DFT results

Q: What does PET-OMAD-S (machine-learned potential) give for SnO2 (stannic oxide) (space group P42/nmc, no. 137) (remark: without LO-TO splitting)?
A: The highest Γ-point phonon frequency is 704 cm⁻¹.
When SnO2 (rutile, P42/mnm) is measured, the highest zone-centre phonon is 782 cm⁻¹ (single crystal, B2g).

Q: What does PET-OMat-S (machine-learned potential) give for Ni4WTi (space group F-43m, no. 216) (remark: without LO-TO splitting)?
A: The highest Γ-point phonon frequency is 414 cm⁻¹.

Task: estimate the PET-MAD-S 1.6+D3(BJ) (machine-learned potential) result for GaS (gallium(II) sulfide) (space group R-3m, no. 166) (-3% uniaxial deformation along [1-100]) (remark: without LO-TO splitting).
Answer: highest Γ-point phonon frequency 374 cm⁻¹
As measured, GaS (3R rhombohedral R-3m) has a highest zone-centre phonon of 362 cm⁻¹ (film, Raman).

Task: estimate the MACE-MPA-0 (machine-learned potential) result for MgCu3O4 (space group P-43m) (remark: without LO-TO splitting).
Answer: highest Γ-point phonon frequency 455 cm⁻¹